Compound	Space group	Case	Method	Remark	Result	experiment
MnAu2Ag6	#2	ε_[100] = -2%, uniaxial	HISS	-	computed band gap 0.00 eV	-
Ta5Ru	#65	-	MACE-MPA-0 (machine-learned potential)	-	heat of formation -0.18 eV atom⁻¹	-
Hf2ZrVN4	#47	under 3 GPa	hybrid DFT (HSE06)	-	computed band gap 0.00 eV	-
C10H12Sb2O4	#2	-	r2SCAN+D3(BJ)	-	crystallographic density D_x 2.247 g/cm^3; nearest-neighbor distance averaged over all atoms 1.276 angstrom; unit-cell edge length a 5.941 angstrom; unit-cell edge length b 6.674 angstrom; c-axis lattice parameter 8.641 angstrom; ⟨d⟩ from the Sb site to its 2 NNs 1.706 angstrom	-
RuCo2Ni2Al5	R3m	-	PET-OMat-S (machine-learned potential)	-	C44 58.04 GPa; ν_VRH 0.321; longitudinal wave velocity of the polycrystalline aggregate 6.404 km/s; S-wave velocity of the polycrystalline material 3.287 km/s; elastic-constant Debye temperature T_D 476.0 K	-
Ni4In	#74	-	DFT-PBEsol	-	heat of formation -0.02 eV atom⁻¹	-
Na4Cu2PSb	#38	-	DFT-PBEsol	doubtful	static relative permittivity 17.8	-
Cu4ZnCdAl2Te8	#38	(001) biaxial strain, ε = -1%	DFT-PBEsol	-	density of electronic states g(E) within roughly 0.4 eV on either side of the Fermi level 0.426 states/eV per atom; E(ε) − E(0) 0.590 meV/atom; mean in-plane stress (negative in compression) -0.472 GPa	-
HgAl2Te4	#111	-	DFT-PBEsol	-	computed band gap 0.81 eV	-
MnPd2In	#225	(001) plane strained biaxially by +3%, remaining dimensions unchanged	SCAN+rVV10	-	computed band gap 0.00 eV	-
MgCdS2	#115	-	MACE-MPA-0 (machine-learned potential)	-	volume per atom 24.7 A^3/atom	-
zincite (zinc(II) oxide)	-	(10-10) biaxial strain, ε = +2.4%	hybrid DFT (HSE06)	-	c-axis lattice parameter 5.362 angstrom; crystallographic density D_x 5.491 g/cm^3; nearest-neighbor distance averaged over all atoms 1.994 angstrom; distance from oxygen to the closest atom in its first coordination shell 1.994 angstrom; maximum distance from O to its first-shell neighbors 2.010 angstrom; out-of-plane strain normal to (10-10) -2.496 %	unstrained ZnO (P63mc): a = 3.25, c = 5.21 Å, density = 5.606 g/cm³ (bulk)
indium(I) selenide (In2Se)	#42	under 3 GPa	DFT-PBEsol	-	unit-cell edge length a 4.538 angstrom; unit-cell edge length b 11.11 angstrom; c-axis lattice parameter 5.634 angstrom; crystallographic density D_x 7.217 g/cm^3; nearest-neighbor distance averaged over all atoms 2.845 angstrom; distance from indium to the closest atom in its first coordination shell 2.845 angstrom	In2Se (phase not stated) at ambient pressure: density = 6.17 g/cm³
Nb4GaC2P	#187	under 4.5 GPa	optPBE-vdW	-	volume per atom 14.0 A^3/atom	-
ScZnGa	#189	-	DFT (r2SCAN)	-	crystallographic density D_x 5.755 g/cm^3; nearest-neighbor distance averaged over all atoms 2.666 angstrom; unit-cell edge length a 7.202 angstrom; c-axis lattice parameter 3.470 angstrom; ⟨d⟩ from the Zn site to its 9 NNs 2.739 angstrom	-
rock-salt InP	Fm-3m	-0.5% biaxial strain in the (001) plane	DFT-PBEsol	-	density of electronic states g(E) within roughly 0.2 eV on either side of the Fermi level 0.520 states/eV per atom; ⟨v_F⟩ 7.558 10⁵ m/s; E(ε) − E(0) 0.588 meV/atom; mean in-plane stress (negative in compression) -0.889 GPa	-
NaB6C	Amm2	-	rMGGAC	-	m_e* 0.35 m₀	-
BaSrTaNbO6	F-43m	-	LDA (VWN)	-	density of electronic states g(E) within roughly 0.2 eV on either side of the Fermi level 0.259 states/eV per atom	-
ZrV2Te4	#8	-	DFT (LDA)	-	total magnetic moment per atom 0.00 μB per atom	-
Hf4Fe3Pt	#123	-	hybrid DFT (HSE06)	-	computed band gap 0.00 eV	-
TiMo4	C2/m	+1% biaxial strain in the (010) plane	EAM (force field)	-	E(ε) − E(0) 3.709 meV/atom; mean in-plane stress (negative in compression) 3.646 GPa	-
CuSO4	C2/c	-	WC	-	largest single-site spin moment (m_max) 0.631 Bohr magnetons	CuSO4 (Pnma): ordered moment = 1 μB (powder, for Cu, neutron diffraction)
WIr2Ga	#123	-	DFT (r2SCAN)	-	crystallographic density D_x 18.39 g/cm^3; nearest-neighbor distance averaged over all atoms 2.664 angstrom; unit-cell edge length a 2.834 angstrom; c-axis lattice parameter 7.175 angstrom; ⟨d⟩ from the Ir site to its 14 NNs 2.859 angstrom	-
alpha-stannous oxide	-	under +2.4% shear between [001] and [110]	HISS	-	computed band gap 0.47 eV	unstrained SnO (P4/nmm): band gap = 0.7 eV
La5Pb2O12	#12	-	r2SCAN+rVV10	-	density of electronic states g(E) within roughly 0.4 eV on either side of the Fermi level 0.941 states/eV per atom	-
HfFePd6	P4/mmm	-0.8% biaxial strain in the (001) plane	hybrid DFT (HSE06)	-	computed band gap 0.00 eV	-
Pt5ZnSi	P4/mmm	-	hybrid DFT (HSE06)	-	computed band gap 0.00 eV	-
Ag9Cu	#83	(100) biaxial strain, ε = +1.5%	DFT (r2SCAN)	-	density of electronic states g(E) within roughly 0.2 eV on either side of the Fermi level 0.262 states/eV per atom; E(ε) − E(0) 2.029 meV/atom; mean in-plane stress (negative in compression) 1.140 GPa	-
Na3LiSe4	Amm2	-	DFT-PBEsol	-	frequency of the lowest Γ-point optical mode (negative values denote imaginary frequencies) -48.25 cm⁻¹	-
Ca2MoSeO8	#82	under +5.4% shear between [110] and [001]	hybrid DFT (HSE06)	-	computed minimum direct energy gap 5.552 eV; E(ε) − E(0) 3.955 meV/atom; shear component of the stress tensor 1.919 GPa	-
corundum-type vanadium(III) oxide	#167	under 9 GPa	hybrid DFT (HSE06)	-	largest single-site spin moment (m_max) 1.893 Bohr magnetons	V2O3 (R-3c) at ambient pressure: ordered moment = 1.2 μB (for V)
IrGe	#62	-	DFT (r2SCAN)	-	computed band gap 0.00 eV	band gap = 0 eV (a metal, no gap)